We ran GFN1-xTB (tight binding) on W7Nb (space group P-4m2, no. 115) and found that its average volume per atom is 17.4 Å³ per atom.
When CsSr2AsCl2 (space group P-6m2, no. 187) is calculated with MACE-MPA-0 (machine-learned potential), the average volume per atom is 35.4 Å³ per atom.
We ran PBE on Zr3TiN4 (space group R-3m) and found that its average volume per atom is 11.5 Å³ per atom.
We ran r²SCAN on NbS (niobium monosulfide) (space group F-43m, no. 216) and found that its average volume per atom is 20.6 Å³ per atom. When NbS (P-6m2) is measured, the volume is 15.55 Å³/atom (diffraction).
We ran PET-OMat-S (machine-learned potential) on VTe (vanadium monotelluride) (space group Cmcm, no. 63) (remark: doubtful: it relaxed to a cell whose proportions differ from the given one's by over 8%) and found that its average volume per atom is 22.0 Å³ per atom. Experiment gives VTe (P63/mmc) a volume of 20.61 Å³/atom (diffraction).
When InScSe2 (space group I4/mcm, no. 140) is calculated with MACE-MPA-0 (machine-learned potential), the average volume per atom is 28.5 Å³ per atom.
We ran PBEsol on CdCuO2 (space group P3m1, no. 156) (+2.4% [0001] uniaxial strain) and found that its average volume per atom is 13.5 Å³ per atom.
We ran LDA on InPbSe (space group R-3m, no. 166) (remark: doubtful: it relaxed to a cell whose proportions differ from the given one's by over 8%) and found that its average volume per atom is 31.2 Å³ per atom.